CdSnBi2 (Fm-3m) | r2SCAN meta-GGA | cell parameter a: 7.715 Å | density: 9.390 g/cc | mean nearest-neighbor separation: 3.341 Å
MgCu2SiS4 (Pmn21), +0.75% biaxial strain in the (100) plane | HSE06 hybrid DFT | cell parameter a: 7.510 Å | b lattice parameter: 6.513 Å | cell parameter along the c axis: 6.241 Å | density: 3.348 g/cc | mean nearest-neighbor separation: 2.221 Å | shortest Mg–neighbor distance in the first coordination shell: 2.437 Å [lab value: MgCu2SiS4 (Pmn21): a = 7.563, b = 6.448, c = 6.179 Å (single crystal, single-crystal X-ray diffraction, on the paper's own axes); unstrained MgCu2SiS4 (orthorhombic, Pmn21): density = 3.392 g/cm³ (from X-ray cell)]
CeCu2Si2 (cerium copper silicide) (I4/mmm, tetragonal), at 12 GPa | r2SCAN meta-GGA | cell parameter a: 3.955 Å | cell parameter along the c axis: 9.505 Å | density: 7.223 g/cc | mean nearest-neighbor separation: 2.454 Å | shortest Cu–neighbor distance in the first coordination shell: 2.328 Å | longest Cu bond length in the first coordination shell: 2.328 Å [lab value: CeCu2Si2 (ThCr2Si2 type, I4/mmm) at ambient pressure: a = 4.1, c = 9.94 Å]
NaCN (Cc, monoclinic), at 0.5 GPa | r2SCAN meta-GGA | cell parameter a: 6.318 Å | b lattice parameter: 3.795 Å | cell parameter along the c axis: 8.402 Å | density: 1.710 g/cc | mean nearest-neighbor separation: 1.594 Å [lab value: NaCN (Fm-3m) at ambient pressure: density = 1.596 g/cm³]
TlNO2 (P3121, trigonal), +1.2% biaxial strain in the (0001) plane | HSE06 hybrid DFT | cell parameter a: 5.754 Å | cell parameter along the c axis: 7.423 Å | density: 5.861 g/cc | mean nearest-neighbor separation: 1.667 Å | shortest Tl–neighbor distance in the first coordination shell: 2.914 Å | longest Tl bond length in the first coordination shell: 3.335 Å [lab value: unstrained TlNO2 (CsCl type, Pm-3m): density = 5.7 g/cm³ (single crystal, displacement in xylene); unstrained TlNO2 (P3121): a = 5.549, c = 7.323 Å (neutron powder diffraction)]
intermetallic ZrCuGa (P63/mmc, hexagonal) | r2SCAN meta-GGA | cell parameter a: 4.198 Å | cell parameter along the c axis: 6.472 Å | density: 7.547 g/cc | mean nearest-neighbor separation: 2.587 Å
NbW3S3Se5 (P3m1, trigonal), at 2 GPa | r2SCAN+D3(BJ) | cell parameter a: 3.263 Å | cell parameter along the c axis: 24.87 Å | density: 8.221 g/cc | mean nearest-neighbor separation: 2.487 Å | shortest W–neighbor distance in the first coordination shell: 2.415 Å | longest W bond length in the first coordination shell: 2.527 Å
C16H12N8O2 (P-1, triclinic) | r2SCAN+D3(BJ) | cell parameter a: 5.318 Å | cell parameter along the c axis: 9.272 Å | density: 1.599 g/cc | mean nearest-neighbor separation: 1.167 Å
GaInPAs (Pmm2, orthorhombic), at 1 GPa | HSE06 hybrid DFT | cell parameter a: 4.043 Å | b lattice parameter: 4.067 Å | cell parameter along the c axis: 5.790 Å | density: 5.065 g/cc | mean nearest-neighbor separation: 2.446 Å | shortest P–neighbor distance in the first coordination shell: 2.399 Å
Zn2OCl2 (Fddd, orthorhombic), +0.5% uniaxial strain along [001] | HSE06 hybrid DFT | cell parameter a: 6.611 Å | b lattice parameter: 9.977 Å | cell parameter along the c axis: 10.58 Å | density: 4.144 g/cc | mean nearest-neighbor separation: 2.174 Å | shortest Cl–neighbor distance in the first coordination shell: 2.441 Å
RuCoIr6 (P4/mmm), at 5 GPa | r2SCAN meta-GGA | cell parameter a: 3.785 Å | cell parameter along the c axis: 7.571 Å | density: 20.11 g/cc | mean nearest-neighbor separation: 2.668 Å | shortest Co–neighbor distance in the first coordination shell: 2.665 Å | longest Co bond length in the first coordination shell: 2.676 Å
TiZr2S2Se4 (P3m1, trigonal), at 0.5 GPa | r2SCAN+rVV10 | cell parameter a: 3.667 Å | cell parameter along the c axis: 17.89 Å | density: 4.863 g/cc | mean nearest-neighbor separation: 2.587 Å | average distance from the Zr site to its 6 nearest neighbors: 2.640 Å
GeIrF6 (R-3, rhombohedral) | r2SCAN meta-GGA | cell parameter a: 5.064 Å | cell parameter along the c axis: 13.87 Å | density: 6.128 g/cc | mean nearest-neighbor separation: 1.889 Å
C4HClN2S2 (P21/c) | r2SCAN+D3(BJ) | cell parameter a: 7.596 Å | b lattice parameter: 11.16 Å | cell parameter along the c axis: 7.975 Å | density: 1.815 g/cc | mean nearest-neighbor separation: 1.351 Å | angle β between the conventional lattice vectors a and c: 107.0 °
Sr4MgZnSb4 (strontium magnesium zinc antimonide) (Cm, monoclinic), +1.5% biaxial strain in the (001) plane | r2SCAN meta-GGA | cell parameter a: 18.00 Å | b lattice parameter: 4.790 Å | cell parameter along the c axis: 7.831 Å | density: 4.561 g/cc | mean nearest-neighbor separation: 3.041 Å | shortest Sb–neighbor distance in the first coordination shell: 2.817 Å
intermetallic HfTi5Sn4 (P4/m, tetragonal) | r2SCAN meta-GGA | cell parameter a: 7.397 Å | cell parameter along the c axis: 3.613 Å | density: 7.498 g/cc | mean nearest-neighbor separation: 2.773 Å | shortest Sn–neighbor distance in the first coordination shell: 2.750 Å | longest Sn bond length in the first coordination shell: 2.916 Å
beta-quartz-type AlPO4, -1% biaxial strain in the (0001) plane | r2SCAN meta-GGA | cell parameter a: 5.064 Å | cell parameter along the c axis: 11.40 Å | density: 2.400 g/cc | mean nearest-neighbor separation: 1.553 Å | shortest Al–neighbor distance in the first coordination shell: 1.726 Å | longest Al bond length in the first coordination shell: 1.726 Å [lab value: unstrained AlPO4 (high-quartz, P6422): a = 5.029, c = 11.05 Å (high-temperature form); unstrained AlPO4 (trigonal, P3121): density = 2.556 g/cm³ (single crystal, 298 K)]
CuZnAlO3 (copper zinc aluminum oxide) (P3m1, trigonal) | r2SCAN+D3(BJ) | cell parameter a: 2.882 Å | cell parameter along the c axis: 7.953 Å | density: 5.920 g/cc | mean nearest-neighbor separation: 1.981 Å
TaCoNi2 (Amm2) | r2SCAN meta-GGA | cell parameter a: 4.149 Å | b lattice parameter: 5.185 Å | cell parameter along the c axis: 8.815 Å | density: 12.51 g/cc | mean nearest-neighbor separation: 2.481 Å | shortest Ni–neighbor distance in the first coordination shell: 2.460 Å
intermetallic Co3PdNi4 (Cm, monoclinic) | DFT (PBEsol) | cell parameter a: 16.30 Å | b lattice parameter: 2.504 Å | cell parameter along the c axis: 4.340 Å | density: 9.754 g/cc | mean nearest-neighbor separation: 2.443 Å | angle β between the conventional lattice vectors a and c: 95.16 °
intermetallic MnFe3PtPd (Pmm2, orthorhombic) | DFT (PBEsol) (remark: doubtful) | cell parameter a: 2.612 Å | b lattice parameter: 3.680 Å | cell parameter along the c axis: 7.794 Å | density: 11.61 g/cc | mean nearest-neighbor separation: 2.506 Å
intermetallic Ti2CoAl5 (P4/mmm, tetragonal), at 1.5 GPa | DFT (PBEsol) | cell parameter a: 5.491 Å | cell parameter along the c axis: 3.810 Å | density: 4.186 g/cc | mean nearest-neighbor separation: 2.659 Å | shortest Al–neighbor distance in the first coordination shell: 2.607 Å | longest Al bond length in the first coordination shell: 2.884 Å
PbS (Cmcm) | r2SCAN+rVV10 | cell parameter a: 4.135 Å | b lattice parameter: 11.75 Å | cell parameter along the c axis: 4.263 Å | density: 7.675 g/cc | mean nearest-neighbor separation: 2.685 Å [lab value: PbS (rock salt, Fm-3m): density = 7.6 g/cm³ (300 K)]
Sr2MgMoO6 (P-1) | DFT (PBEsol) | cell parameter a: 5.537 Å | b lattice parameter: 5.537 Å | cell parameter along the c axis: 5.578 Å | density: 5.333 g/cc | mean nearest-neighbor separation: 2.059 Å [lab value: a = 5.569 Å (neutron powder diffraction, on the paper's own axes)]
Zn3InAlSe6 (zinc indium aluminum selenide) (R3, rhombohedral) | HSE06 hybrid DFT | cell parameter a: 6.972 Å | cell parameter along the c axis: 19.66 Å | density: 4.886 g/cc | mean nearest-neighbor separation: 2.429 Å | shortest Zn–neighbor distance in the first coordination shell: 2.393 Å | longest Zn bond length in the first coordination shell: 2.536 Å
Ag2CdSiSe3Te (Cm, monoclinic) | HSE06 hybrid DFT | cell parameter a: 8.502 Å | b lattice parameter: 8.345 Å | cell parameter along the c axis: 7.425 Å | density: 5.489 g/cc | mean nearest-neighbor separation: 2.460 Å | angle β between the conventional lattice vectors a and c: 124.1 °
NbS2 (niobium sulfide), isolated sheet | r2SCAN meta-GGA | cell parameter a: 3.392 Å | mean nearest-neighbor separation: 2.478 Å | out-of-plane distance between the outermost atoms: 3.037 Å | shortest S–neighbor distance in the first coordination shell: 2.478 Å | longest S bond length in the first coordination shell: 2.478 Å
Ni2B (nickel boride) (I4/mcm, tetragonal) | r2SCAN meta-GGA | cell parameter a: 4.929 Å | cell parameter along the c axis: 4.214 Å | density: 8.318 g/cc | mean nearest-neighbor separation: 2.111 Å [lab value: a = 4.991, c = 4.247 Å (C16), density = 7.9 g/cm³ (CuAl2 type)]
Ti3Cr3C4 (titanium chromium carbide) (P3m1, trigonal) | DFT (PBEsol) | cell parameter a: 2.971 Å | cell parameter along the c axis: 14.00 Å | density: 5.392 g/cc | mean nearest-neighbor separation: 2.010 Å
YSc4GaN6 (yttrium scandium gallium nitride) (P2/m, monoclinic) | r2SCAN meta-GGA | cell parameter a: 5.565 Å | b lattice parameter: 3.209 Å | cell parameter along the c axis: 7.892 Å | density: 4.979 g/cc | mean nearest-neighbor separation: 2.236 Å | angle β between the conventional lattice vectors a and c: 90.93 °
VSn2PtS8 (vanadium tin platinum sulfide) (P2/m, monoclinic), -1.2% uniaxial strain along [100] | rev-vdW-DF2 | cell parameter a: 6.151 Å | b lattice parameter: 3.567 Å | cell parameter along the c axis: 11.18 Å | density: 5.008 g/cc | mean nearest-neighbor separation: 2.483 Å | shortest Sn–neighbor distance in the first coordination shell: 2.554 Å
Bi4SeSTe4 (Pm, monoclinic) | HSE06+D3 | cell parameter a: 7.390 Å | b lattice parameter: 4.277 Å | cell parameter along the c axis: 10.51 Å | density: 7.455 g/cc | mean nearest-neighbor separation: 2.920 Å